Calculated properties

Compound  Space group  Functional  Volume per atom [A^3/atom]  experimental value
VTc  Pm-3m  r2SCAN meta-GGA  13.6  volume 13.77 Å³/atom (diffraction)
Al6As4O15  #20  r2SCAN meta-GGA  12.8  -
TaRuBi  #216  r2SCAN+rVV10  20.3  -
Hg4Cd4PoTe7  #216  r2SCAN+rVV10  35.0  -
Cu3SeS2  #44  r2SCAN meta-GGA  18.1  -
Y2TiNb3N8  #8  r2SCAN meta-GGA  11.6  -
SrLaAlHfO6  #146  r2SCAN meta-GGA  12.2  -
BiTa3S6  #182  r2SCAN meta-GGA  20.8  -
Ra6Hf5TiO18  C2/m  r2SCAN meta-GGA  14.7  -
Ba2CeO4  Pbam  r2SCAN meta-GGA  18.6  -
Nb6V3O11  #164  r2SCAN+U  11.9  -
Cu7Be6  #166  r2SCAN meta-GGA  9.7  -
α-PbO2-type SnO2  -  r2SCAN+rVV10  11.8  SnO2 (P42/mnm): volume 11.91 Å³/atom (diffraction)
ScTi2B2N2  #166  r2SCAN meta-GGA  9.5  -
wurtzite-derived BeSiN2  -  r2SCAN+rVV10  8.3  volume 8.36 Å³/atom (diffraction)
CsYHf2O6  P-31m  r2SCAN0  20.2  -